Simulation summary

Within rVV10, ThOHCl (space group R$\bar{3}$m) is found to have a K$_{0}$ of 51 GPa.
Within GGA-PBEsol, SrAg$_{2}$Te$_{2}$ (space group I4/mmm) (remark: doubtful: it relaxed to a cell whose proportions differ from the given one's by over 8%) is found to have a K$_{0}$ of 50 GPa.
La$_{2}$NiCuO$_{6}$ (space group R$\bar{3}$) was studied in GGA-PBEsol, where its K$_{0}$ equals 181 GPa.
CoPt2Cu2 (space group R3m) was studied in EAM (force field), where its K$_{0}$ equals 177 GPa.
La3Al4 (space group Immm) was studied in r²SCAN, where its K$_{0}$ equals 50 GPa.
Within r2SCAN+rVV10, GeSe (space group C2/m) is found to have a K$_{0}$ of 32 GPa. Measurements on GeSe (Pnma) find a bulk modulus of 37.9 GPa.
Sr$_{2}$IrZn (space group R3m) was studied in MACE-MPA-0 (machine-learned potential), where its K$_{0}$ equals 25 GPa.
Within r²SCAN, Ba$_{2}$Ta$_{15}$O$_{32}$ (space group R$\bar{3}$) is found to have a K$_{0}$ of 146 GPa.